Calculated properties

Y2CuZnP2O2 [P-4m2] / PBEsol / E_form -1.85 eV atom⁻¹
ordered Sn0.5Ge0.25Si0.25 [I-42d] / r2SCAN / E_form 0.09 eV atom⁻¹
ordered Si0.5Sn0.5 [Cm], at a pressure of 1.5 GPa / GFN1-xTB (tight binding) (remark: doubtful: this method may have relaxed the cell to another structure than the given one; without LO-TO splitting) / highest-frequency Γ mode without LO–TO splitting 488 cm⁻¹
In3GaSe2S2 [R3m], +1% biaxial strain in the (0001) plane / HSE06+D3(BJ) / calculated band gap Eg 1.28 eV
Cd2Hg4STe5 [P3m1], +1.5% [1-100] uniaxial strain / r2SCAN / E_strain 0.702 meV atom⁻¹ / uniaxial tensile stress (negative in compression) 0.501 GPa
K3VO4 [Imm2] / HSE06 / calculated minimum vertical band gap 4.527 eV / directional harmonic mean hole mass ⟨1/mh*⟩⁻¹ 2.947 m_0
Sc2ZnHfO6 [R3] / MACE-MPA-0+D3(BJ) (machine-learned potential) / elastic stiffness constant C44 57.97 GPa / Poisson's ratio (Voigt–Reuss–Hill average) 0.328 / longitudinal wave velocity of the polycrystalline aggregate 6.302 km/s / isotropic aggregate VS 3.190 km/s / elastic Debye temperature θD 468.7 K
CuHg2GaSe4 [I-4] / GAM / bulk modulus K 39 GPa
CaPdO3 [P6322] / SCAN / calculated band gap Eg 2.20 eV
Rb2Ra2S2O [Cm] / PET-MAD-S 1.6 (machine-learned potential) / bulk modulus K 20 GPa
RbCl2 [C2/m] / r2SCAN / lowest ω_opt(Γ) (< 0 if imaginary) 31.47 cm⁻¹
ordered In0.5Ga0.5Sb [P3m1] / PET-MAD-S 1.6 (machine-learned potential) / E_form -0.22 eV atom⁻¹
Ga2Al2AsSb3 [Cm] / HSE06 / calculated band gap Eg 1.06 eV
Y2SiC2N6 [C2/m] / vdW-DF-C09 / average electron effective mass 1.06 m_0
ZrPbO4 [Cmmm], in the ZrSnO4 lattice / HSE06 / calculated band gap Eg 3.09 eV
Ca2Co3Ag [R-3m] / MACE-MPA-0 (machine-learned potential) / GH 33.56 GPa / Young's modulus (Voigt–Reuss–Hill average) 87.49 GPa / elastic stiffness constant C11 128.4 GPa / elastic stiffness constant C12 65.03 GPa / elastic stiffness constant C13 41.93 GPa / elastic stiffness constant C33 117.7 GPa
anatase-type ZrO2 [I41/amd], +2.4% biaxial strain in the (110) plane / rigid-ion Morse (force field) / cell volume per atom 14.6 Å^3/atom; vs measured: unstrained ZrO2 (P21/c): volume 11.74 Å³/atom (diffraction)
kesterite CuAgZnSnS4 / LDA (remark: without LO-TO splitting) / highest-frequency Γ mode without LO–TO splitting 336 cm⁻¹
SnHfSSe3 [Cm] / r2SCAN / calculated band gap Eg 0.61 eV
BaZrO3 [Imma] / HSE06 / calculated band gap Eg 4.75 eV; vs measured: BaZrO3 (cubic perovskite, Pm-3m): band gap 4.76 eV (UV-visible transmittance)
InAlSe2Te [Cm] / r²SCAN+D3(BJ) / E_form -0.62 eV atom⁻¹
ordered AlP0.6As0.4 [I-4m2] / PBEsol (remark: without LO-TO splitting) / highest-frequency Γ mode without LO–TO splitting 457 cm⁻¹
Sr3CaPt6Zn2 [R3m] / PET-MAD-S 1.6 (machine-learned potential) / cell volume per atom 19.6 Å^3/atom
Sr2La2O2Te3 [C2/m] / MS0 / E_form -2.41 eV atom⁻¹
CaSnTe2 [P4/mmm], -3% (001) biaxial strain / r2SCAN / cell volume per atom 30.9 Å^3/atom
Hf3NbN4 [P-6m2] / r²SCAN-L / calculated band gap Eg 0.00 eV
Y3Mg2Al [P4/mmm] / r2SCAN / calculated density 3.619 g cm⁻³ / mean nearest-neighbor separation 3.219 Å / lattice parameter a 3.737 Å / cell length c 11.25 Å / mean distance d_avg of the 8 nearest atoms from the Mg site 3.277 Å
CaRhNiSi2 [I-4m2] / HSE06 / calculated band gap Eg 0.00 eV
scheelite HfGeO4 / PBEsol / E_form -2.75 eV atom⁻¹
1T-PdTe2 / LDA / density of states within about 0.2 eV of the Fermi energy 0.493 states/eV per atom / average electron speed at the Fermi level 6.515 10⁵ m/s
YZrAl [P4/nmm] / WC / density of states within about 0.2 eV of the Fermi energy 1.112 states/eV per atom
Lu2HfO5 [C2/c] / HSE06 / calculated minimum vertical band gap 6.309 eV